Computed values

| Crystal | Symmetry | System | Functional | Remark | Result | measured |
|---|---|---|---|---|---|---|
| rhombohedral Li4 Mg1 P2 | R3̄m, no. 166 | - | r²SCAN | - | ρ 1.428 g/cc; mean NN distance 2.468 Å; cell length a 4.356 Å; lattice constant c 24.20 Å; ⟨dNN⟩ (Mg site, 2-fold coordination) 2.371 Å | - |
| cubic Al1 N1 | Fm3̄m, no. 225 | -3% uniaxial strain along [110] | LDA | - | average volume per atom 7.9 A^3/atom | unstrained Al1 N1 (P63mc): volume = 10.43 Å³/atom (diffraction) |
| Nb | Cccm | - | OFR2 | - | mean density of states in a window of roughly ±0.2 eV centred on EF 1.065 states/eV per atom | - |
| orthorhombic Mo4 Pt4 Ru4 Ta1 W3 | Immm, no. 71 | -1.5% biaxial strain in the (001) plane | HSE06 | doubtful | energy difference ΔE with respect to the unstrained lattice 12.56 meV atom⁻¹ | - |